A (1 0 0) slab of tetragonal MgCd4Se5 (magnesium cadmium selenide) [I-4m2, no. 119] (slab thickness = 4.3 Å) was studied in DFT-PBEsol, where its calculated VBM–CBM gap equals 1.99 eV.

antifluorite K2S(1 1 1) surface (slab thickness = 16.6 Å) was studied in DFT (LDA), where its calculated VBM–CBM gap equals 2.19 eV.

Within DFT-PBEsol, a sheet of Al2SeS [R3m] (2 layers) is found to have a calculated VBM–CBM gap of 1.61 eV.

tetragonal intermetallic AgRh [P4/mmm, no. 123] was studied in optB86b-vdW, where its calculated VBM–CBM gap equals 0.00 eV.

m-ZrO2(0 1 0) surface (slab thickness = 10.5 Å) was studied in DFT-PBE, where its calculated VBM–CBM gap equals 1.97 eV. Experiment gives bulk ZrO2 (P21/c) a band gap of 5.3 eV.

Within HSE06@PBE, a (0001) thin film of Rh2S3 (rhodium sulfide) (slab thickness of about 8 Å) is found to have a calculated VBM–CBM gap of 0.65 eV.

tetragonal Ga2AlPAs2(1 0 0) surface [I-4m2, no. 119] (slab thickness = 7.9 Å) was studied in PW91, where its calculated VBM–CBM gap equals 1.09 eV.

trigonal CaMn2PAs(11-20) surface [P3m1, no. 156] (slab thickness = 7.5 Å) was studied in DFT-r2SCAN, where its calculated VBM–CBM gap equals 0.00 eV.

trigonal Al2CS [P3m1, no. 156] was studied in HSE06@PBE, where its calculated VBM–CBM gap equals 2.59 eV.

tetragonal SrCaPCl(1 1 0) surface [P4/mmm, no. 123] (slab thickness = 9.1 Å) was studied in DFT-HSE06, where its calculated VBM–CBM gap equals 1.65 eV.

Within PBE0@PBE, a sheet of alpha-MoO3 [Pnma] (1 layer) is found to have a calculated VBM–CBM gap of 4.10 eV. In experiments on bulk MoO3 (orthorhombic layered, Pnma), the band gap is 3.0 eV.

Within HSE06@PBE, a (0 1 0) slab of monoclinic Ga5AlAs6 (gallium aluminum arsenide) [Cm, no. 8] (slab thickness = 6.1 Å) is found to have a calculated VBM–CBM gap of 0.94 eV.

Within WC, hexagonal diamond Si(0001) surface (H-passivated thin film, t = 12.7 Å) is found to have a calculated VBM–CBM gap of 0.65 eV. As measured, bulk Si (4H, P63/mmc) has an optical gap of 1.2 eV (single crystal).

Within HSE06@PBE, the (10-10) surface of layered hexagonal AlN [P63/mmc] (11.5 Å film) is found to have a calculated VBM–CBM gap of 2.86 eV. When bulk AlN (phase not stated) is measured, the band gap is 6.2 eV (298 K, second group's measurement, ±0.1 eV, optical absorption).

Within DFT-PBEsol, orthorhombic HfNbN2 (hafnium niobium nitride) [Pmmn, no. 59] is found to have a calculated VBM–CBM gap of 0.00 eV.

Within DFT-r2SCAN, the (11-20) surface of HfNbCN [R3m] (6.4 Å film) is found to have a calculated VBM–CBM gap of 0.00 eV.